{"formula": "GeS2", "case": "nanosheet, in-plane ε_xx = ε_yy = +0.8%", "xc": "PBE", "average nearest-neighbor distance ⟨d_NN⟩ [Å]": 2.270, "vertical distance between the top and bottom atoms [Å]": 2.842, "d_min(S–first shell) [Å]": 2.270, "d_max from S to its first coordination shell [Å]": 2.270}
{"formula": "Ba3ZrTi2O9", "sg": "Cmmm", "case": "-0.8% uniaxial strain along [100]", "xc": "PW91", "remark": "doubtful", "orientationally averaged effective hole mass (harmonic average) [m0]": 1.253}
{"formula": "iridium molybdenum oxide IrMoO4", "sg": "Cmmm", "case": "pressurized to 10 GPa", "xc": "PBE", "remark": "not the ground state", "unit-cell edge length a [Å]": 6.385, "b lattice parameter [Å]": 6.447, "length of lattice vector c [Å]": 3.141, "D_calc [g/cm³]": 9.045, "average nearest-neighbor distance ⟨d_NN⟩ [Å]": 1.962, "d_min(O–first shell) [Å]": 1.941}
{"formula": "BN", "sg": "F-43m", "xc": "r²SCAN", "remark": "doubtful: it includes the strain energy of another functional's geometry", "ΔE relative to the WZ phase [meV atom⁻¹]": -19.50}
{"formula": "PtTeSe", "sg": "P3m1", "xc": "PBE+D3(BJ)", "cell volume per atom [Å³ per atom]": 21.7}
{"formula": "tin selenide SnSe", "case": "nanosheet, lattice parameters set to GeSe values", "xc": "HSE03", "theoretical E_g [eV]": 1.28}
{"formula": "aluminum indium nitride Al3InN4", "sg": "I4/mmm", "xc": "r²SCAN", "remark": "doubtful", "m_e* [m0]": 0.34}
{"formula": "VSnS2Se2", "sg": "P3m1", "case": "+1.6% biaxial strain in the (0001) plane, other dimensions held", "xc": "r2SCAN+rVV10", "theoretical E_g [eV]": 0.00}
{"formula": "copper gallium oxide CuGaO2", "sg": "Pna2_1", "case": "-0.5% (100) biaxial strain", "xc": "HSE06", "theoretical E_g [eV]": 1.32, "experimental value": "unstrained CuGaO2 (Pna21): band gap = 1.47 eV (powder, diffuse reflectance absorption edge)"}
{"formula": "iridium tungsten oxide IrWO5", "sg": "I4mm", "xc": "PBE", "E_f [eV atom⁻¹]": -1.27}
{"formula": "indium aluminum gallium sulfide In5Al2GaS8", "sg": "C2", "xc": "PBE0", "remark": "doubtful: the run may have ended in a false, metastable or unconverged electronic or spin state", "theoretical E_g [eV]": 0.00}
{"formula": "stannite Cu2HgSiTe4", "sg": "I-42m", "case": "-3.6% biaxial strain in the (001) plane", "xc": "LDA", "ΔE vs. the undeformed cell [meV atom⁻¹]": 14.86, "average in-plane normal stress (+ tensile, − compressive) [GPa]": -2.521}
{"formula": "Hf8Al4CN3", "sg": "P-3m1", "xc": "r²SCAN", "density of states N(E) averaged over approximately E_F ± 0.4 eV [states/eV per atom]": 0.324}
{"formula": "hafnium titanium oxide HfTi3O8", "sg": "Pmmm", "case": "uniaxially strained by +0.8% along [010]", "xc": "r²SCAN", "d_max from Ti to its first coordination shell [Å]": 2.026, "mean transverse strain ε_trans [%]": -0.117}
{"formula": "gold tin antimonide AuSn8Sb", "sg": "C222", "case": "-0.75% (010) biaxial strain", "xc": "vdW-DF-cx", "density of states N(E) averaged over approximately E_F ± 0.2 eV [states/eV per atom]": 0.461}
{"formula": "In3Ag5O4", "sg": "C2/m", "xc": "SevenNet-0 (machine-learned potential)", "polycrystalline shear modulus in the Voigt-Reuss-Hill approximation [GPa]": 5.85, "Young's modulus (Voigt–Reuss–Hill average) [GPa]": 16.84}
{"formula": "WAl2", "sg": "Cmmm", "xc": "r²SCAN", "cell volume per atom [Å³ per atom]": 15.0}
{"formula": "iron selenide FeSe", "sg": "F-43m", "xc": "LDA", "remark": "not the ground state", "density of states N(E) averaged over approximately E_F ± 0.2 eV [states/eV per atom]": 1.145, "⟨v_F⟩ [10⁵ m/s]": 3.476, "DOS spin polarization near E_F [%]": -1.31, "largest local magnetic moment (spin contribution) [μB]": 0.267}
{"formula": "L12 Au3Ni", "sg": "Pm-3m", "case": "pressurized to 2 GPa", "xc": "PBEsol", "unit-cell edge length a [Å]": 3.957, "D_calc [g/cm³]": 17.41, "average nearest-neighbor distance ⟨d_NN⟩ [Å]": 2.798, "d_min(Au–first shell) [Å]": 2.798, "d_max from Au to its first coordination shell [Å]": 2.798, "volume change [%]": -1.060}
{"formula": "Sc4Os2InAl intermetallic", "sg": "Pmmm", "xc": "PET-OMat-S (machine-learned potential)", "E_f [eV atom⁻¹]": -0.51}
{"formula": "ScCu6Al6", "sg": "Immm", "xc": "WC", "density of states N(E) averaged over approximately E_F ± 0.4 eV [states/eV per atom]": 0.300}
{"formula": "Ge3N4", "sg": "I-43d", "case": "pressurized to 6 GPa", "xc": "r²SCAN", "theoretical E_g [eV]": 2.81}
{"formula": "W5GeSi9", "sg": "Fmm2", "case": "uniaxially strained by -0.8% along [010]", "xc": "PET-MAD-S 1.6 (machine-learned potential)", "cell volume per atom [Å³ per atom]": 13.4}
{"formula": "strontium nitride Sr2N", "sg": "R-3m", "case": "uniaxially strained by +1.6% along [0001]", "xc": "PBEsol", "unit-cell edge length a [Å]": 3.788, "length of lattice vector c [Å]": 21.01, "D_calc [g/cm³]": 3.612, "average nearest-neighbor distance ⟨d_NN⟩ [Å]": 2.578, "d_min(Sr–first shell) [Å]": 2.578, "d_max from Sr to its first coordination shell [Å]": 2.578, "experimental value": "unstrained Sr2N (R-3m): density = 3.547 g/cm³ (X-ray); unstrained Sr2N (anti-CdCl2 type, R-3m): a = 3.857, c = 20.696 Å (neutron powder diffraction)"}
{"formula": "Zn8S2Se3Te3", "sg": "Pm", "xc": "PBE", "m_e* [m0]": 0.10}
{"formula": "Li2PbHfSe4", "sg": "Pmm2", "case": "at 1 GPa", "xc": "PBEsol", "cell volume per atom [Å³ per atom]": 22.2}
{"formula": "TeSe5", "sg": "C2", "xc": "PBE+D3(BJ)", "remark": "doubtful: the gap is so narrow that the bands may be inverted", "orientationally averaged effective hole mass (harmonic average) [m0]": 0.178}
{"formula": "tetragonal CaTiO3", "sg": "I4/mcm", "case": "-1.2% biaxial strain in the (001) plane", "xc": "r²SCAN", "perpendicular strain ε_⊥ along the (001) normal [%]": 0.788}
{"formula": "hafnium zirconium oxide HfZr3O8", "sg": "P-4m2", "case": "-3% axial strain along [110] at fixed cross-section", "xc": "PET-MAD-S 1.6 (machine-learned potential)", "ΔE vs. the undeformed cell [meV atom⁻¹]": 15.27, "axial stress under uniaxial loading (tensile positive) [GPa]": -14.89}
{"formula": "TaSbO5", "sg": "Cmcm", "case": "at 3 GPa", "xc": "PBE", "unit-cell edge length a [Å]": 7.444, "b lattice parameter [Å]": 9.093, "length of lattice vector c [Å]": 7.458, "D_calc [g/cm³]": 5.035, "average nearest-neighbor distance ⟨d_NN⟩ [Å]": 1.892, "d_min(Sb–first shell) [Å]": 1.869}
{"formula": "barium strontium hafnium oxide Ba2SrHf3O9", "sg": "Cmmm", "xc": "PW91", "remark": "doubtful: it includes the strain energy of another functional's geometry", "E_f [eV atom⁻¹]": -3.36}
{"formula": "AlB5N5P", "sg": "Cm", "xc": "PET-MAD-S 1.6+D3(BJ) (machine-learned potential)", "cell volume per atom [Å³ per atom]": 11.6}